Calculated properties

With PET-OMat-S (machine-learned potential), we obtain for Zn₄S₃Se (Pm) an atomic volume of 21.0 Å^3/atom.

Calculations on TiMo (Pm-3m) with DFT (PBE) yield an atomic volume of 15.9 Å^3/atom.

Calculations on In₃GaP₄ (P3m1) (under uniaxial strain of -1% in the [1-100] direction) with GFN1-xTB (tight binding) yield an atomic volume of 25.3 Å^3/atom.

Calculations on WTiSi₂ (Imm2) (under uniaxial strain of -0.5% in the [001] direction) with PET-OMat-S (machine-learned potential) yield an atomic volume of 14.7 Å^3/atom.

With DFT (r2SCAN), we obtain for HfOsSi (P-62m) (under uniaxial strain of -1.2% in the [11-20] direction) an atomic volume of 15.5 Å^3/atom.

With optB88-vdW, we obtain for RuB2 (Pmmn) (+2% uniaxial strain along [001]) an atomic volume of 9.3 Å^3/atom. As measured, unstrained RuB2 (Pmmn) has a volume of 8.97 Å³/atom (diffraction).

Calculations on HfGe2SiO8 (Pm) (-1.6% biaxial strain in the (001) plane) with SevenNet-0 (machine-learned potential) yield an atomic volume of 9.9 Å^3/atom.

With Stillinger-Weber (force field), we obtain for Zn₃S₂Se (P3m1) an atomic volume of 20.9 Å^3/atom.

With PBEsol+D3(BJ)-ATM, we obtain for NaMgP (P4/nmm) an atomic volume of 20.2 Å^3/atom.

With DFT (r2SCAN), we obtain for CoAl (Pnma) an atomic volume of 11.9 Å^3/atom.

With DFT-LDA, we obtain for orthorhombic ZnSiN₂ (Pna2₁) (at 5 GPa) an atomic volume of 9.8 Å^3/atom.

Calculations on TiIrPb (P-62m) (at 2 GPa) with PET-OMat-S (machine-learned potential) yield an atomic volume of 19.0 Å^3/atom.

With DFT (PBE), we obtain for Li₂Zn₂PAs (R3m) (+3.6% (0001) biaxial strain) an atomic volume of 17.8 Å^3/atom.

Calculations on cubic ZrO2 (Fm-3m) with DFT (r2SCAN) yield an atomic volume of 11.0 Å^3/atom. As measured, it has a volume of 11.34 Å³/atom (diffraction).

With PET-OMat-S (machine-learned potential), we obtain for FeTeSe (Pmn2₁) (under uniaxial strain of +1.5% in the [010] direction) an atomic volume of 19.0 Å^3/atom.

With DFT (PBE), we obtain for Rb₂ScAgBr₆ (Fm-3m) (+3% (111) biaxial strain) an atomic volume of 34.7 Å^3/atom.

Calculations on InSb (under uniaxial strain of +2.4% in the [111] direction) with DFT (PBE) yield an atomic volume of 37.0 Å^3/atom. Measurements on unstrained InSb (F-43m) find a volume of 34.12 Å³/atom (diffraction).

With DFT (PBE), we obtain for CoPt₂Ni₂Si₄ (P3m1) (under uniaxial strain of -0.5% in the [0001] direction) an atomic volume of 14.3 Å^3/atom.

With PET-MAD-S 1.6 (machine-learned potential), we obtain for MgCdTe2 (P3m1) an atomic volume of 34.5 Å^3/atom.

Calculations on HfTa₃C₄ (Pmmm) with optB88-vdW yield an atomic volume of 11.4 Å^3/atom.

Calculations on InGaNAs (R3m) (-1% uniaxial strain along [0001]) with SevenNet-l3i5 (machine-learned potential) yield an atomic volume of 19.5 Å^3/atom.

Calculations on InGaSb2 (P3m1) with PET-MAD-S 1.6+D3(BJ) (machine-learned potential) yield an atomic volume of 31.4 Å^3/atom.

Calculations on Ga8SeS7 (P3m1) (at 2 GPa) with PET-OMAD-S+D3(BJ) (machine-learned potential) yield an atomic volume of 19.7 Å^3/atom.

Calculations on AuCuSn₂ (P-31m) with MACE-MPA-0 (machine-learned potential) yield an atomic volume of 21.7 Å^3/atom.

Calculations on Te-I with MACE-MPA-0 (machine-learned potential) (remark: doubtful: it relaxed to a cell whose proportions differ from the given one's by over 8%) yield an atomic volume of 32.6 Å^3/atom. In the lab, it shows a volume of 33.77 Å³/atom (diffraction).

With DFT (PBEsol), we obtain for ZrSi₃O₈ (R3m) an atomic volume of 20.0 Å^3/atom.

With DFT (PBEsol), we obtain for RuPdZnPb (P4mm) an atomic volume of 16.0 Å^3/atom.

Calculations on Ba₂HfZrO₆ (P4/mmm) with MACE-MPA-0 (machine-learned potential) yield an atomic volume of 15.1 Å^3/atom.

With SevenNet-l3i5 (machine-learned potential), we obtain for ScInAlN3 (C2/m) an atomic volume of 11.2 Å^3/atom.

With GFN1-xTB (tight binding), we obtain for InB₅P₆ (Amm2) an atomic volume of 17.6 Å^3/atom.

With PBE+D3(BJ), we obtain for MgAl₂SnO₆ (P-3m1) an atomic volume of 11.3 Å^3/atom.

With PET-OMAD-S (machine-learned potential), we obtain for Sn₂Ge₃SiN₈ (Cm) an atomic volume of 10.7 Å^3/atom.